DFT results

| compound | symmetry | theory | remark | result | measured |
|---|---|---|---|---|---|
| LaClF2 | Cmcm | DD-r2SCANH with spin-orbit coupling | - | computed E_gap 8.75 eV | - |
| YNi4Tl | F-43m, cubic | DFT-r2SCAN | - | magnetization M 0.00 μB/atom | - |
| BaSr2F6 | P-3m1 | PBE0 | - | computed smallest direct gap 9.63 eV; D_calc 4.49 g/cm3; energy above the convex hull of competing phases 14 meV per atom | - |
| FeNiB2 | Pmn21 | DFT-r2SCAN | - | maximum on-site magnetic moment 1.90 Bohr magnetons; spontaneous magnetization 0.65 T; Fermi-level spin polarization magnitude 17 %; E(lowest non-FM order) − E(FM) 4.1 meV per magnetic atom | - |
| Li2CdGe | I4/mmm, tetragonal | DFT-r2SCAN | - | formation energy per atom -0.26 eV per atom | - |
| TlGeCl3 | P63, hexagonal | DFT-HSE06 | - | computed E_gap 4.08 eV | - |
| H6Si2O | P21, monoclinic | r2SCAN+D4 | - | volume 12.1 A^3/atom | H6Si2O (P212121): volume = 13.08 Å³/atom (diffraction) |
| La2SnGe2 | P4/mbm, tetragonal | DFT-r2SCAN | - | formation energy per atom -0.87 eV per atom | - |
| Ta2ReOs | Fm-3m | DFT-PBE | - | B0 286 GPa | - |
| Rb2Pd3Se4 | Fmmm, orthorhombic | DFT-r2SCAN | - | D_calc 5.41 g/cm3; energy above the convex hull of competing phases -67 meV per atom; cohesive energy per atom 3.49 eV per atom | - |
| Pu3Pb | Pm-3m, cubic | DFT-r2SCAN | - | magnetization M 4.54 μB/atom | - |
| CsNaFe2O4 | P21, monoclinic | DFT-r2SCAN | - | D_calc 4.20 g/cm3; cohesive energy per atom 4.55 eV per atom | - |
| NdPt2B | P6222, hexagonal | DFT-PBE | 4f moments left out | magnetization M 0.00 μB/atom | - |
| VClF2 | Cc | r2SCAN+U | - | formation energy per atom -2.53 eV per atom | - |
| CuGaSe2 | P-4m2 | DFT-HSE06 | - | volume 22.1 A^3/atom | CuGaSe2 (I-42d): volume = 21.76 Å³/atom (293 K, diffraction) |
| CdPd2F6 | Pmn21, orthorhombic | DFT-r2SCAN | - | D_calc 5.55 g/cm3; cohesive energy per atom 3.32 eV per atom | - |